First-principles data

When HgPt2Se2S2 [P2/m] is calculated with r2SCAN+rVV10, the bulk modulus B0 is 50 GPa.

We ran DFT (r2SCAN) on YSiAsO6 [P312] and found that its bulk modulus B0 is 196 GPa.

We ran r2SCAN+rVV10 on Cs4Si4Te3Se7 [Cc] and found that its bulk modulus B0 is 13 GPa.

When Ru2La4Cl [R-3m] is calculated with r2SCAN+rVV10, the bulk modulus B0 is 39 GPa.

We ran DFT (r2SCAN) on CuBS2 [Pna21] and found that its bulk modulus B0 is 121 GPa.

We ran r2SCAN+rVV10 on B4O3N2 [P1] and found that its bulk modulus B0 is 93 GPa.

We ran r2SCAN+rVV10 on AgInSiSe4 [I-4] and found that its bulk modulus B0 is 38 GPa.

We ran DFT (r2SCAN) on Mg2BaSi2O7 [C2/c] and found that its bulk modulus B0 is 70 GPa.

When AlMnBaF7 [C2/c] is calculated with r2SCAN+U, the bulk modulus B0 is 74 GPa.

We ran DFT (r2SCAN) on TlCuHfSe3 [Cmcm] and found that its bulk modulus B0 is 42 GPa.

When MnReTa2 [Fm-3m] is calculated with r2SCAN+rVV10, the bulk modulus B0 is 277 GPa.

We ran DFT (r2SCAN) on CdYLa6 [P-62c] and found that its bulk modulus B0 is 30 GPa.

We ran DFT (r2SCAN) on Ti8CN7 [Fm-3m] and found that its bulk modulus B0 is 293 GPa.

When Ag3La2CsTe5 [Cmcm] is calculated with r2SCAN+rVV10, the bulk modulus B0 is 35 GPa.

We ran DFT (PBEsol) on LiNb2Zn [P4/nmm] and found that its bulk modulus B0 is 57 GPa.

When Ga2Er15Si14 [Immm] is calculated with r2SCAN+rVV10, the bulk modulus B0 is 100 GPa.

When Tb3HfS6 [P21/m] is calculated with r2SCAN+rVV10, the bulk modulus B0 is 97 GPa.

We ran DFT (PBEsol) on WC-type molybdenum mononitride and found that its bulk modulus B0 is 380 GPa. In experiments on MoN (P63mc), the bulk modulus is 345 GPa (powder, synchrotron X-ray diffraction in a diamond anvil cell).

We ran DFT (r2SCAN) on ZnCu2SiSe2S2 [C2] and found that its bulk modulus B0 is 80 GPa.

When AlSr2SbO6 [Fm-3m] is calculated with DFT (r2SCAN), the bulk modulus B0 is 177 GPa.

We ran DFT (r2SCAN) on Zn17Y2 [R-3m] and found that its bulk modulus B0 is 95 GPa.

We ran r2SCAN+rVV10 on Bi4SnPbLi2Sb2 [R3m] and found that its bulk modulus B0 is 34 GPa.

We ran DFT (r2SCAN) on SnLuLi [F-43m] and found that its bulk modulus B0 is 43 GPa.

We ran DFT (r2SCAN) on YTa7O19 [P-6c2] and found that its bulk modulus B0 is 202 GPa.